Crystal & Space group & System & Functional & Result & lab value \\
\hline
laurionite-type HPbOBr (100) & - & 10.9 Å film & HSE06@PBE & calculated energy gap 3.8 eV & - \\
chalcopyrite CuInSe2 & I-42d & - & DFT-PBEsol & cell volume per atom 24 Å^3/atom & volume 24.24 Å³/atom (diffraction) \\
ilmenite-type LiAsO3 & R-3 & (11-20) surface, 7.2 Å film & DFT (LDA) & surface energy per unit area 1.3 J m-2 & - \\
VSnS2Se2 & C2/m & 2D sheet, 2 layers & PBE+D3(BJ) & ⟨dNN⟩ 2.457 Å; thickness t measured between outermost atomic centres 9.137 Å; average interlayer spacing 5.829 Å & - \\